Computed values

Within MACE-MPA-0 (machine-learned potential), TiWGe₂Si₂ in #5 is found to have a volume of 15 Å³/atom. Within LDA, the (11-20) surface of InAlAs2 in P3m1 (6.2 Å film) is found to have a surface energy of 0.7 J/m2. Within HSE06@PBE, the (110) surface of 3C-SiC in F-43m (9.3 Å film, hydrogen-capped) is found to have a calculated band gap of 3.0 eV. Experimentally, bulk SiC (cubic, F-43m) has a band gap of 2.39 eV (300 K). A two-dimensional crystal of 1T-hafnium diselenide in #164 (1 ML) was studied in PBE+D3(BJ), where its energy of formation equals -1.2 eV/atom. Within LDA, P substituting for S in sulvanite Cu3NbS4 in P-43m (25% P) is found to have a calculated widest gap near the Fermi level of 1.447 eV and a calculated gap between filled and empty levels of 0.000 eV. ZrSn₃AsTe₇ in #8 (two widely spaced dopants) was studied in PET-OMat-S (machine-learned potential), where its interaction energy of the pair (negative for attraction) equals 0.155 eV. A neutral Al vacancy (next to 4 As) in Al4PAs2Sb in P3m1 (32-atom cell, from the pure elements) was studied in PBE (remark: doubtful), where its defect formation energy equals 3.2 eV. Within revTPSS, WMoTeSSe2 in Pm (remark: doubtful: it includes the strain energy of another functional's geometry) is found to have an energy of mixing from WMoS2Se2 and WMoTe2Se2 in the Pm structure of 10.23 meV/atom. Within PBE+D3(BJ), a sheet of CdMgCl4 in C2/m (2 layers) is found to have a cleavage energy of 0.2 J/m2. Within PW91, CsPbBrCl₂ perovskite in #123 is found to have a calculated band gap of 1.8 eV. When CsPbBrCl2 (alloy, Pnma) is measured, the band gap is 2.88 eV. Within PBEsol, Sn-site As in Nb₄Co₄Sn₃Pb in #215 (1-in-6 replacement) is found to have a calculated widest gap near the Fermi level of 0.932 eV and a calculated gap between filled and empty levels of 0.000 eV. HfZrCN in #123 was studied in PET-MAD-S 1.6 (machine-learned potential), where its volume equals 12 Å³/atom. A neutral Fe vacancy in InFeO₃ in #194 (30-atom host supercell, chemical potentials taken from the elemental phases) was studied in LDA, where its defect formation energy equals 2.5 eV. Within LDA, Ge substituting for Si (site 1 of 4) in NbZrTi2Si4 in Pm (6.25% Ge) is found to have a density of states within about 0.4 eV of the Fermi level of 0.443 states/eV per atom. Within PBE+D3(BJ), the (11-20) surface of CdBeSeTe in P3m1 (8.3 Å film) is found to have an electron affinity of 3.7 eV. Within vdW-DF2, a (110)-oriented monoclinic indium germanate surface (thickness t = 5.2 Å) (remark: doubtful: it includes the strain energy of another functional's geometry) is found to have a surface energy of 0.8 J/m2. ScInO₃ in #155 was studied in r2SCAN, where its energy of formation equals -2.8 eV/atom. Within LDA, ordered In₀.₈Ga₀.₂Sb₀.₂As₀.₈ in #44 is found to have an energy of formation of -0.2 eV/atom. Within PBEsol, a neutral Si antisite on the C site (site 2 of 3) in ordered Sn₀.₂Si₀.₈C in #119 (supercell size: 50 atoms) is found to have a mean outward shift of the defect site's first shell of neighbours of 0.268 Å and a largest shift of a host atom of 0.268 Å. a (100)-oriented CsVAs₂Te₇ surface in #5 (thickness t = 15.9 Å) was studied in PET-OMat-S (machine-learned potential), where its surface energy equals 0.2 J/m2. Within LDA, a (001)-oriented rock-salt lead selenide surface in #225 (thickness t = 9.4 Å) is found to have an electron affinity of 4.0 eV. When PbSe (Fm-3m) is measured, the electron affinity is 4.2 eV. Within r²SCAN+D3(BJ), HfZrSe2Te2 in P2/m is found to have a lattice constant a of 6.581 Å, a lattice constant b of 3.871 Å and a lattice constant c of 6.692 Å. Within revPBE, O-site Cl in InCu₃O₂ in #166 (1-in-8 replacement) is found to have a density of states within about 0.4 eV of the Fermi level of 0.183 states/eV per atom. A two-dimensional crystal of MgCd₂Cl₆ in #162 (2 ML) was studied in PBE+D3(BJ), where its ionization energy equals 7.9 eV. A neutral Ga antisite on the In site (site 1 of 2) in InGa₂N₃ in #156 (36-atom host supercell, chemical potentials taken from the elemental phases) was studied in SevenNet-0 (machine-learned potential), where its defect formation energy equals -1.4 eV. Within LDA+U, Fe-site Ni in KFeSe₂ in #15 (1-in-8 replacement) is found to have a net spin moment of the cell of 2 μB and a largest spin moment on one atom of 3.557 μB. a (100)-oriented LaRuSi₃ surface in #107 (thickness t = 6.4 Å) was studied in rev-vdW-DF2 (remark: doubtful: it includes the strain energy of another functional's geometry), where its surface energy equals 1.5 J/m2. Zr₂CN in #123 was studied in PBE, where its density of states within about 0.4 eV of the Fermi level equals 0.239 states/eV per atom. a (112̄0)-oriented PdNiGe surface in #156 (thickness t = 4.1 Å) was studied in PBE, where its mean distance to the nearest neighbour equals 2.448 Å, its distance between the film's outermost nuclei equals 2.727 Å and its shortest distance between two atoms equals 2.393 Å. Within PBE, a (101̄0)-oriented LiPt₂Sn surface in #194 (thickness t = 3.9 Å) is found to have a surface energy of 1.2 J/m2. A neutral C interstitial in ScNbSi4 in I4/mmm (24-atom cell) was studied in PBEsol, where its largest shift of a host atom equals 0.585 Å. Within PBE+D3(BJ), a two-dimensional crystal of VSnSe₄ in #10 (1 ML) is found to have a cleavage energy of 0.5 J/m2.